DFT results

With BEEF-vdW, we obtain for HfWS₂Te₂ (#156) a V/N of 25.1 A^3/atom.
Calculations on LaHfN2I (P21/m) (at 2 GPa) with HSE yield a V/N of 22.7 A^3/atom.
Calculations on wurtzite InSb (P63mc) (-1.5% biaxial strain in the (0001) plane) with HSE yield a V/N of 34.2 A^3/atom. Experiment gives unstrained InSb (F-43m) a volume of 34.12 Å³/atom (diffraction).
Calculations on Al₅N₂P₃ (#160) with r²SCAN yield a V/N of 16.1 A^3/atom.
With SevenNet-0 (machine-learned potential), we obtain for LaAuO (P4/nmm) a V/N of 21.4 A^3/atom.
Calculations on Au₃Ge (#221) with PET-OMAD-S (machine-learned potential) yield a V/N of 17.3 A^3/atom.
Calculations on Li2RaSiSe4 (I-42m) with HISS yield a V/N of 25.9 A^3/atom.
With GGA-PBEsol, we obtain for Au₂AgZn (#123) a V/N of 16.0 A^3/atom.
Calculations on orthorhombic palladium monosilicide (-1.2% biaxial strain in the (100) plane) with r²SCAN yield a V/N of 14.6 A^3/atom. In the lab, unstrained PdSi (Pnma) shows a volume of 14.51 Å³/atom (diffraction).
Calculations on Nb₂Se₅ (#15) with rev-vdW-DF2 yield a V/N of 24.2 A^3/atom.
With N12, we obtain for Lu₂InSn₃O₆ (#12) a V/N of 16.2 A^3/atom.
Calculations on Hg₃In₃AsP₂Se₃ (#8) with GGA-PBEsol yield a V/N of 27.4 A^3/atom.
With HSE, we obtain for ScIrRhGa (I-4m2) a V/N of 14.8 A^3/atom.
With MS1, we obtain for Rb₂CaThO₄ (#10) (+2.4% biaxial strain in the (010) plane) a V/N of 19.4 A^3/atom.
With GGA-PBEsol, we obtain for Ti₃Ir₂NiAl₃ (#189) (+3% biaxial strain in the (0001) plane) a V/N of 15.0 A^3/atom.
With PET-OMAD-S (machine-learned potential), we obtain for Zr₃Pt₄Sb₄ (#121) a V/N of 22.8 A^3/atom.